Simulation summary

| Compound | Symmetry | System | Functional | Result | observed |
|---|---|---|---|---|---|
| tetragonal TiNiPt<sub>2</sub> | I4/mmm | - | r2SCAN | volume 14.0 Å³/atom | - |
| orthorhombic TiWB<sub>4</sub> | Immm | - | r2SCAN | formation energy -0.66 eV/atom | - |
| tetragonal Pa<sub>2</sub>NiGa<sub>4</sub>Bi<sub>2</sub> | I4/mmm | - | r2SCAN | volume 22.4 Å³/atom | - |
| Be–P center in Al<sub>8</sub>Ga<sub>27</sub>In<sub>1</sub>N<sub>36</sub> | - | - | HSE06 with charge correction, and PBE+U band edges corrected to HSE06 | level above the valence edge 1.260 eV; luminescence energy 1.86 eV | - |
| orthorhombic OsIr | Pmma | - | r2SCAN | magnetic moment 0.00 μB/atom | - |
| C: diamond with 1 Si added and 2 C removed, structure ed5408 | - | - | r2SCAN | energy from the start -5.23 eV | - |
| tetragonal Dy<sub>5</sub>Pd<sub>2</sub>Pb | I4/mcm | - | r2SCAN | density 9.94 g/cm³; energy above competing phases 21 meV/atom; states at Fermi level 0.88 per eV per atom | - |
| monoclinic Y<sub>2</sub>O<sub>2</sub>(SeO<sub>3</sub>) | P2<sub>1</sub>/m | - | r2SCAN+rVV10 | density 4.69 g/cm³; cohesive energy 6.04 eV/atom | - |
| GaAs grown in a hydrogen ambient (10^−1 bar, 600 °C, anion share 0.5) with Zn at a doping level of 10^16.6 cm⁻³ and given a post-growth anneal at 450 °C | - | - | VASP (PBEsol) | log10 of the holes per cm³ 16.71; acceptor level 0.0212 eV; supersaturation -1.08 eV | - |
| CuZnTe2 | I-42d | (110) surface | PBE | work function 5.27 eV | - |
| Si: the Si(001) surface with 1 N and 3 H added, structure 36ee19 | - | - | Our DFT code (PBEsol) | energy from the start -2.02 eV | - |
| Ca in 400 nm of Ga14In22N36, doped to 1e17 cm⁻³ | - | - | VASP (PBE+U) | level above the valence edge 0.4379 eV; log10 of the SRH lifetime -8.84 s; open-circuit voltage 0.890 V; log10 of the dark current -15.2 A/cm² | - |
| Pd3Ir/Ir(111) at +2% strain, 50 °C | - | - | VASP (RPBE) | d-band centre -2.03 eV; lowest exchange energy with the second layer 0.51 eV; CO adsorption energy -2.04 eV; M-CO stretch of atop CO 512 cm⁻¹; C-O stretch of atop CO 2024 cm⁻¹ | - |
| cubic NaPF<sub>6</sub> (sodium hexafluorophosphate) | Fm-3m | - | r2SCAN | volume 14.6 Å³/atom | volume = 13.79 Å³/atom (diffraction) |
| orthorhombic RbPbBr<sub>3</sub> (rubidium tribromoplumbate) | Pnma | - | r2SCAN+rVV10 | calculated band gap 3.14 eV | - |
| half-Heusler HfIrSb | F-43m | - | r2SCAN+D4 | formation energy -1.04 eV/atom | - |